Compound  Space group  Case  experimental value  Functional  Remark  Result
Ba2PaSb3  C2/m  -  -  r2SCAN+rVV10  -  atomic volume 38 A^3/atom
monoclinic KCu$_{3}$WS$_{4}$  P2, monoclinic  -  -  r²SCAN  -  atomic volume 23 A^3/atom
orthorhombic CoIrB$_{4}$  Pmm2, orthorhombic  -  -  r²SCAN  -  atomic volume 9 A^3/atom
27R-SiC  R3m  -  SiC (4H polytype, P63mc): band gap 3.26 eV  DD-r2SCANH  -  computed band gap E$_{g}$ 3.3 eV
orthorhombic LaSc$_{2}$O$_{4}$  Cmcm, orthorhombic  -  -  r²SCAN  -  shear modulus 88 GPa; Young's modulus E 225 GPa
Li6Cd2ZnSi3Se12  Pmn21  (010) surface, against: water  -  HSE06, as a correction to r2SCAN+rVV10  -  ionisation potential at the HSE06 level 6.18 eV; HSE06 electron affinity 3.15 eV
Ga2AlN3  Imm2  -  -  HSE  -  atomic volume 11 A^3/atom
monoclinic Ba$_{2}$Sr$_{4}$C$_{9}$  C2/m, monoclinic  -  -  HSE  -  computed smallest valence-to-conduction band separation at the same k-point 1.00 eV; computed band gap with SOC 1.00 eV
triclinic Ti$_{7}$C$_{6}$  P-1, triclinic  (11-4) slab  -  r²SCAN  -  work function φ 4.0 eV
hexagonal Hf$_{24}$In$_{7}$Ga$_{8}$B$_{24}$  P-62m, hexagonal  (0001) slab  -  r²SCAN  on (0001), next to In  dissociation barrier of adsorbed H$_{2}$O (r2SCAN) 1.23 eV; ΔE‡_diss from H$_{2}$O(g) (r²SCAN) 1.03 eV; r2SCAN energy of H$_{2}$O fragments coadsorbed on neighboring sites 0.36 eV; H$_{2}$O dissociation TS energy (r2SCAN) 1.03 eV
molybdomenite (lead selenite)  -  (11-2) slab  -  r2SCAN+rVV10  -  surface formation energy 0.4 J/m2
monoclinic Li$_{47}$MoO$_{24}$  Pm, monoclinic  -  -  r²SCAN  the magnetic order is undecided  magnetization M 0.0 μB per atom